Q: What does r2SCAN meta-GGA give for Hg5Ti2C (P-3m1)?
A: The computed bandgap energy is 0.00 eV.

Q: What does DD-r2SCANH with spin-orbit coupling give for ZnBrCl (Pna21)?
A: The computed bandgap energy is 6.50 eV.

Task: estimate the HSE06 hybrid DFT result for beta-SnF2 (P212121).
Answer: computed bandgap energy 4.21 eV

Task: estimate the r2SCAN meta-GGA result for Zr3Ca5F22 (P21212).
Answer: computed bandgap energy 6.22 eV

Task: estimate the HSE06 hybrid DFT result for Bi2Sn2Te5 (P-3m1).
Answer: computed bandgap energy 0.70 eV

Measurements on BiOCl (P4/nmm) find a band gap of 3.2 eV (approximate value).
Q: What does r2SCAN+D3 give for tetragonal BiOCl (P4/nmm)?
A: The computed bandgap energy is 3.02 eV.

Q: What does HSE06 hybrid DFT give for WZnN2 (P63/mmc)?
A: The computed bandgap energy is 0.00 eV.

Q: What does HSE06 hybrid DFT give for Lu2CCl2 (R-3m)?
A: The computed bandgap energy is 1.71 eV.

Task: estimate the HSE06 hybrid DFT result for Mg2OF2 (P-3m1).
Answer: computed bandgap energy 7.00 eV

Q: What does HSE06+D3 give for PdZrCl8 (P2)?
A: The computed bandgap energy is 2.39 eV.

Q: What does r2SCAN meta-GGA give for MgPd3PbSe2 (R-3m)?
A: The computed bandgap energy is 0.00 eV.

Task: estimate the DD-r2SCANH with spin-orbit coupling result for LaRb5O4 (Pmmn).
Answer: computed bandgap energy 4.31 eV

When BS (rhombohedral (r-BS), R-3m) is measured, the optical gap is 3.1 eV (powder, absorption onset at 400 nm, p-type, UV-vis absorption).
Task: estimate the HSE06 hybrid DFT result for BS (Pnnm).
Answer: computed bandgap energy 2.60 eV

Q: What does HSE06 hybrid DFT give for Re3AgNa2O12 (C2/c)?
A: The computed bandgap energy is 3.96 eV.

Q: What does r2SCAN meta-GGA give for α-Na3PO4 (P-421c)?
A: The computed bandgap energy is 4.74 eV.

Q: What does HSE06 hybrid DFT give for CuGe2O7P (R3)?
A: The computed bandgap energy is 2.70 eV.

Task: estimate the an optimally tuned hybrid with spin-orbit coupling result for BeLiSb (P63mc).
Answer: computed bandgap energy 1.17 eV

Task: estimate the HSE06 hybrid DFT result for ScLiTe2 (P-3m1).
Answer: computed bandgap energy 1.20 eV

Task: estimate the r2SCAN+rVV10 result for NbKO2 (P63/mmc).
Answer: computed bandgap energy 1.44 eV

Measurements on SrLi2SiS4 (I-42m) find a band gap of 3.94 eV (powder, 295 K, diffuse reflectance).
Q: What does HSE06 hybrid DFT give for SrLi2SiS4 (I-42m)?
A: The computed bandgap energy is 3.78 eV.

Task: estimate the r2SCAN meta-GGA result for OsCrAs4 (P2/m).
Answer: computed bandgap energy 0.18 eV

Q: What does HSE06 hybrid DFT give for Tl2Sb2S (P31m)?
A: The computed bandgap energy is 0.33 eV.

Q: What does HSE06 hybrid DFT give for BiCaRb2I (P4/nmm)?
A: The computed bandgap energy is 1.80 eV.

Q: What does r2SCAN meta-GGA give for MgPdGeO4 (Imma)?
A: The computed bandgap energy is 0.71 eV.

Task: estimate the HSE06 hybrid DFT result for rhombohedral NaAsF6.
Answer: computed bandgap energy 8.29 eV

In experiments on ZnLiAs (F-43m), the band gap is 1.51 eV (300 K, optical absorption edge).
Q: What does HSE06 hybrid DFT give for half-Heusler ZnLiAs?
A: The computed bandgap energy is 1.64 eV.

Q: What does HSE06 hybrid DFT give for SrLiSb (Pnma)?
A: The computed bandgap energy is 1.18 eV.

Measurements on ZnCN2 (I-42d) find a band gap of 4.32 eV (indirect gap).
Q: What does GW (G₀W₀@r2SCAN) give for ZnCN2 (I-4m2)?
A: The computed bandgap energy is 5.07 eV.

Task: estimate the HSE06 hybrid DFT result for NaRbGe2I6 (R3).
Answer: computed bandgap energy 2.51 eV

Q: What does HSE06 hybrid DFT give for Tl5Se2I (I4/mcm)?
A: The computed bandgap energy is 1.03 eV.

Task: estimate the HSE06 hybrid DFT result for BiKCs2 (F-43m).
Answer: computed bandgap energy 0.86 eV

Q: What does DD-r2SCANH with spin-orbit coupling give for Li2SnSe3 (Cc)?
A: The computed bandgap energy is 2.69 eV.